Simulation summary

formula	symmetry	system	functional	remark	result	experimental value
Ba2LaTaO6	R-3	-	HSE06	-	V/N 16 Å³/atom	-
Zr3MoN4	Pmm2	-	PET-OMat-S (machine-learned potential)	without LO-TO splitting	ω_max(Γ) 630 cm⁻¹	-
HgBe3S2Se2	Pmm2	-	rSCAN	-	computed minimum direct band gap 1.856 eV	-
rhombohedral Be4Zn4S5Se3	R3m, No. 160	-	PBEsol	-	V/N 18 Å³/atom	-
monoclinic SrZnWO5	C2/c, No. 15	-	HISS	-	computed E_g 4.8 eV	-
rhombohedral CdHg3S3Se	R3m, No. 160	-	PBEsol	-	VRH shear modulus G 15.59 GPa; Hill Young's modulus E_H 42.92 GPa; second-order elastic constant C11 84.39 GPa; second-order elastic constant C12 47.23 GPa; second-order elastic constant C13 41.94 GPa; second-order elastic constant C33 90.21 GPa	-
YNi3Ga2	Cmmm	-	r2SCAN	-	V/N 15 Å³/atom	YNi3Ga2 (P6/mmm): volume 14.99 Å³/atom (diffraction)
tetragonal CuCd2GaTe4	I-4, No. 82	-	PET-MAD-S 1.6 (machine-learned potential)	-	heat of formation -0.5 eV atom⁻¹	-
trigonal RbZnSbI6	P312, No. 149	-	LDA	-	computed minimum direct band gap 2.331 eV	-
orthorhombic calcium trisulfide (CaS3)	Aea2, No. 41	-	PBEsol+D3	-	CBM effective mass 0.61 m₀	-
B20 NiSi	P213	-	r2SCAN	without LO-TO splitting	ω_max(Γ) 388 cm⁻¹	NiSi (Pnma): highest zone-centre phonon 398 cm⁻¹ (film, Raman scattering at room temperature)
tetragonal Mg2HgO3	P42/mmc, No. 131	-	r²SCANh	-	computed E_g 1.6 eV	-
rhombohedral MgIn4As4Se	R3m, No. 160	-	PBEsol	without LO-TO splitting	ω_max(Γ) 306 cm⁻¹	-
rhombohedral LaTlSe2	R-3m, No. 166	-	SevenNet-l3i5 (machine-learned potential)	-	V/N 33 Å³/atom	-
monoclinic TiSnPtSe6	Cm, No. 8	-	r²SCAN+D3(BJ)	-	direction-averaged hole mass m_h (harmonic mean) 0.444 m₀	-
tetragonal hafnia	-	-1.2% (100) biaxial strain	HSE06	-	V/N 11 Å³/atom	unstrained HfO2 (P21/c): volume 11.53 Å³/atom (diffraction)